Simulation summary

1. Mo<sub>3</sub>Ir (No. 223), uniaxial strain ε = -1% along [111]: HSE average volume per atom 15 Å³/atom
2. Ti<sub>3</sub>RuAl<sub>3</sub>Sn<sub>2</sub> (No. 189): GGA-PBEsol average volume per atom 18 Å³/atom
3. C15 CaAl2 (Fd-3m): HSE12s average volume per atom 21 Å³/atom; vs experiment: volume = 21.49 Å³/atom (diffraction)
4. Cs<sub>2</sub>ThSnS<sub>4</sub> (No. 10): PET-MAD-S 1.6 (machine-learned potential) average volume per atom 32 Å³/atom
5. Ti2Pt2InSb (I-42d): HSE average volume per atom 20 Å³/atom
6. ZrV<sub>4</sub>Mo (No. 216): GAM average volume per atom 16 Å³/atom
7. Sn5S2Se3 (I4/mmm): PET-MAD-S 1.6 (machine-learned potential) average volume per atom 26 Å³/atom
8. KCuS (Cmcm): r2SCAN+D3(BJ)-ATM average volume per atom 30 Å³/atom
9. L12 TaCo<sub>3</sub>, (111) plane strained biaxially by +2.4%: GGA-PBEsol average volume per atom 12 Å³/atom; vs experiment: unstrained TaCo3 (Pm-3m): volume = 12.36 Å³/atom (diffraction)
10. Ti<sub>3</sub>Ge (No. 223): mBEEF average volume per atom 16 Å³/atom
11. MgZnSe<sub>2</sub> (No. 160), pressure: 3 GPa: PET-OMat-S (machine-learned potential) average volume per atom 24 Å³/atom
12. AuLaO<sub>2</sub> (No. 166): optPBE-vdW average volume per atom 20 Å³/atom